Simulation summary

Crystal  Symmetry  Case  Method  Remark  Result  experimental value
HfZr2TiTe8  P2/m  pressurized to 4 GPa  r2SCAN+D3(BJ)  -  calculated band gap 0.0 eV  -
ditantalum silicide (Ta2Si)  I4/mcm  -  DFT-PBEsol  -  density of states within about 0.2 eV of the Fermi energy 0.551 states/eV per atom  -
LiAuH2S2  Pm  -  PBE0  -  calculated smallest direct gap 2.291 eV  -
D019 Ti3In  P63/mmc  +1% uniaxial strain along [1-100], other dimensions held  DFT-r2SCAN  -  ⟨dNN⟩ 2.927 angstrom; d_min(In–first shell) 2.942 angstrom; maximum first-shell bond length around indium 2.977 angstrom  -
W4Ni3  P6/mmm  -  MACE-MPA-0 (machine-learned potential)  -  atomic volume 13 Å3/atom  -
Li2ReCl6  P-31m  using the Li2ReBr6 cell parameters  rVV10  -  G_Hill 3.68 GPa; modulus of elasticity (Hill average) 8.27 GPa; C11 23.30 GPa; C12 6.60 GPa; C13 -1.93 GPa; C33 2.07 GPa  -
Fe4C3O  R-3m  -  DFT-r2SCAN  -  density of states within about 0.2 eV of the Fermi energy 0.626 states/eV per atom; DOS spin polarization near EF -59.07 %; highest spin magnetic moment among all atomic sites 1.925 μ_B  -
montroydite (mercury oxide)  -  uniaxially strained by +0.75% along [100]  PBEsol+D3(BJ)  doubtful: it relaxed to a cell whose proportions differ from the given one's by over 8%  lowest q = 0 optical phonon frequency ν_opt (minus sign if imaginary) 42.23 1/cm  -
Ba2ZnS3  Pnma  -0.8% biaxial strain in the (001) plane  DFT-PBEsol  -  atomic volume 25 Å3/atom  unstrained Ba2ZnS3 (Pnma): volume = 26.74 Å³/atom (diffraction)
MoC  P63/mmc  -  OFR2  -  atomic volume 12 Å3/atom  -
Sn5Ge10Pb  P3m1  (0001)-plane biaxial strain: +1%  DFT-PBEsol  doubtful  strain energy 1.842 meV atom⁻¹  -
Pt5Ge2Si3  P2/m  pressurized to 4.5 GPa  DFT-PBEsol  -  density of states within about 0.2 eV of the Fermi energy 0.371 states/eV per atom  -
CdO  Fm-3m  -  PET-OMat-S (machine-learned potential)  -  bulk modulus 123 GPa  bulk modulus = 147 GPa (powder, high-pressure X-ray diffraction)
C16H6S6  C2/c  pressurized to 1.5 GPa  r2SCAN+D3(BJ)-ATM  -  directionally averaged hole effective mass (harmonic mean) 1.084 m₀  -
Co2RhNi2Al5  Amm2  (010)-plane biaxial strain: +1%  DFT-r2SCAN  -  a-axis lattice constant 2.875 angstrom; unit-cell edge length b 4.061 angstrom; unit cell dimension c 20.66 angstrom; density 6.516 g cm⁻³; ⟨dNN⟩ 2.476 angstrom; d_min(Rh–first shell) 2.488 angstrom  -
Cd3Pb3Se2Te4  Cm  using the Cd3Hg3Se2Te4 cell parameters  DFT-PBEsol  -  calculated band gap 0.7 eV  -
CdZnSe2  P3m1  -  PET-OMat-S+D3(BJ) (machine-learned potential)  -  lowest q = 0 optical phonon frequency ν_opt (minus sign if imaginary) 39.04 1/cm  -
C20H17ClN2O4  P1  pressurized to 4 GPa  MGGAC  -  calculated band gap 3.5 eV  -
C16H16N2S4  P-1  -  HSE06+D3  -  a-axis lattice constant 5.922 angstrom; unit-cell edge length b 8.240 angstrom; unit cell dimension c 9.152 angstrom; density 1.455 g cm⁻³; ⟨dNN⟩ 1.199 angstrom; d_min(S–first shell) 1.637 angstrom  -
ScIn2YN4  Pmm2  -  MACE-MPA-0 (machine-learned potential)  -  lowest q = 0 optical phonon frequency ν_opt (minus sign if imaginary) 85.19 1/cm  -
C15 NbCr2  -  uniaxially strained by +1% along [110]  DFT-r2SCAN  -  atomic volume 14 Å3/atom  unstrained NbCr2 (Fd-3m): volume = 14.13 Å³/atom (diffraction)
Ce2HfO6  P-3m1  -1% uniaxial strain along [0001]  DFT-r2SCAN  -  a-axis lattice constant 3.780 angstrom; unit cell dimension c 9.024 angstrom; density 8.248 g cm⁻³; ⟨dNN⟩ 2.234 angstrom; d_min(O–first shell) 2.102 angstrom; maximum first-shell bond length around oxygen 2.714 angstrom  -
Fe2Pd8Ni  C2/m  -  TM  -  magnetic moment per atom 0.9 μB per atom  -
Co3AuNi4  Cm  -  HISS  -  calculated band gap 0.0 eV  -